First-principles data

When 1T-NiTe2 (P-3m1) (-3% uniaxial strain along [0001]) is calculated with DFT-LDA, the electronic density of states near the Fermi level (within about 0.2 eV) is 0.500 states/eV per atom, the average Fermi velocity is 6.134 10⁵ m/s and the axial stress under uniaxial loading (tensile positive) is -2.443 GPa.
We ran EAM (force field) on tetrataenite (NiFe) (remark: without LO-TO splitting) and found that its highest optical phonon frequency at Γ is 297 1/cm.
When Ba2LaIrO6 (R-3) (+2.4% biaxial strain in the (0001) plane) is calculated with DFT (PBE), the lattice parameter a is 6.281 Å, the lattice parameter c is 14.45 Å, the mass per unit volume is 7.081 g/cc, the average nearest-neighbor distance is 2.217 Å, the shortest O nearest-neighbour distance is 2.000 Å and the first-shell O bond distance (max.) is 2.000 Å.
When CoCu2 (I4/mmm) is calculated with r2SCAN meta-GGA (remark: doubtful: it includes the strain energy of another functional's geometry), the E_form is 0.12 eV/atom.
When MgPtO2 (R-3m) is calculated with SevenNet-0 (machine-learned potential), the arithmetic mean of the Voigt and Reuss shear moduli is 31.60 GPa, the Young's modulus E in the Hill approximation is 85.02 GPa, the stiffness matrix element C11 is 95.84 GPa, the stiffness matrix element C12 is 64.92 GPa, the stiffness matrix element C13 is 76.69 GPa and the stiffness matrix element C33 is 298.1 GPa.
We ran optB88-vdW on WC-type TaAs (+1.5% isotropic strain within the (0001) plane) (remark: without LO-TO splitting) and found that its highest optical phonon frequency at Γ is 238 1/cm. Experiment gives unstrained TaAs (non-centrosymmetric body-centred tetragonal, I41md) a highest zone-centre phonon of 260.9 cm⁻¹ (single crystal, 300 K, polarized Raman scattering).
We ran revTPSS on SiSn (P63mc) and found that its E_form is 0.16 eV/atom.
When AuCd (P63/mmc) is calculated with r2SCAN meta-GGA, the volume per atom is 22.3 A^3/atom. As measured, AuCd (Pm-3m) has a volume of 18.30 Å³/atom (diffraction).
We ran rev-vdW-DF2 on Re2S3Se (P3m1) and found that its mass per unit volume is 8.390 g/cc, its average nearest-neighbor distance is 2.424 Å, its lattice parameter a is 3.181 Å, its lattice parameter c is 12.37 Å and its mean bond length between the Re site and its 6 nearest neighbours is 2.444 Å.
We ran PET-MAD-S 1.6 (machine-learned potential) on a sheet of WMoS4 (-0.75% biaxial strain in its plane) and found that its strain energy E_s is 1.935 meV per atom and its mean in-plane stress (σ_xx + σ_yy)/2 (negative in compression) is -1.411 N/m.
When PbBiO2Cl (Cmcm) (+6.75% shear deformation between [010] and [001]) is calculated with r2SCAN meta-GGA, the calculated band gap is 2.52 eV. When PbBiO2Cl (Cmcm) is measured, the optical gap is 2.45 eV (at an unstated temperature, by diffuse reflectance, on a powder).
When NaMo3O9 (P6/mmm) is calculated with DFT (PBEsol), the electronic density of states near the Fermi level (within about 0.4 eV) is 0.149 states/eV per atom.
When NaAgIBr (R3m) is calculated with HSE06@PBE, the calculated band gap is 3.05 eV.
When Mg3SnSe2Te2 (Pmmm) is calculated with r2SCAN meta-GGA, the E_form is -0.91 eV/atom.
We ran rev-vdW-DF2 on Pb2CGe (P-4m2) and found that its electronic density of states near the Fermi level (within about 0.2 eV) is 0.352 states/eV per atom and its average Fermi velocity is 4.070 10⁵ m/s.
We ran PBE+D4 on Zn4Se2STe (Pm) (-0.75% isotropic strain within the (010) plane) and found that its conduction-band effective mass is 0.12 m_0.
When PbSn4Se5 (I4/mmm) (uniaxially strained by +1.5% along [100]) is calculated with vdW-DF-C09, the strain energy E_s is 1.032 meV per atom and the axial stress under uniaxial loading (tensile positive) is 0.769 GPa.
We ran MACE-MPA-0+D3(BJ) (machine-learned potential) on W2SSe3 (C2/m) (+2% isotropic strain within the (100) plane) and found that its strain energy E_s is 11.88 meV per atom and its average in-plane stress (tensile positive) is 4.652 GPa.
When AgBiNb4O12 (P-1) is calculated with DFT (PBE), the volume per atom is 18.0 A^3/atom.
When CsCuVN2 (P-4m2) is calculated with DFT-LDA (remark: doubtful), the magnetic moment per atom is 0.00 μ_B/atom.
We ran DFT (PBE) on B2 NiZn and found that its volume per atom is 12.2 A^3/atom. In experiments on it, the volume is 12.30 Å³/atom (diffraction).
We ran SevenNet-l3i5 (machine-learned potential) on Sn2TaNb3Ge4Sb2 (I4mm) and found that its stiffness matrix element C44 is 66.32 GPa, its polycrystalline Poisson's ratio ν (Hill average) is 0.302, its longitudinal wave velocity of the polycrystalline aggregate is 4.880 km s⁻¹, its speed of sound (shear waves, polycrystal) is 2.598 km s⁻¹ and its θ_D from elastic constants is 323.5 K.
We ran PET-OMAD-S+D3(BJ) (machine-learned potential) on InTe (P6_3/mmc) and found that its volume per atom is 32.9 A^3/atom. In the lab, InTe (Fm-3m) shows a volume of 29.22 Å³/atom (diffraction).
We ran PET-MAD-S 1.6 (machine-learned potential) on TiWSn4 (Fdd2) and found that its incompressibility is 90 GPa.